First-principles data

rhombohedral Ir₃Se₈ (R3̄) / optB86b-vdW / volume 20 Å³ per atom
monoclinic RbHfF₅ (P2₁/c) / r²SCAN+rVV10 / volume 15 Å³ per atom [experiment: volume = 14.90 Å³/atom (diffraction)]
trigonal Sr₅Bi₂Te₂S₆ (P3̄m1) / r2SCAN / volume 30 Å³ per atom
orthorhombic Sc₂NiAs (Amm2) / r²SCAN+rVV10 / volume 17 Å³ per atom
triclinic GaRh₂V₃O₁₂ (P1̄) / r²SCAN+U / volume 13 Å³ per atom
tetragonal Hf₂TcAl (P4/mmm) / r2SCAN / volume 18 Å³ per atom
tetragonal SrIr₂Si₂ (I4/mmm) / r2SCAN / volume 18 Å³ per atom
nitratine (NaNO₃) (R3̄c) / r2SCAN / volume 12 Å³ per atom [experiment: volume = 12.48 Å³/atom (293 K, diffraction)]
tetragonal CaY₃Se₄ (I4/mmm) / r²SCAN+rVV10 / volume 24 Å³ per atom
orthorhombic HfTi₃N₄ (Cmmm) / PBEsol / volume 10 Å³ per atom
CuMgInTe3 (C2221) / r²SCAN+rVV10 / volume 31 Å³ per atom
Ba3ZnO4 (R-3c) / r2SCAN / volume 19 Å³ per atom
monoclinic Zr₄Co₂In₅ (P2/m) / r2SCAN / volume 20 Å³ per atom
tetragonal Cu₃Al₃SiSe₈ (P4̄) / HSE06 / volume 23 Å³ per atom
orthorhombic SmInS₃ (Pnma) / r²SCAN+rVV10 / volume 21 Å³ per atom
Ti3SnO8 (P2/m) / HSE06 / volume 11 Å³ per atom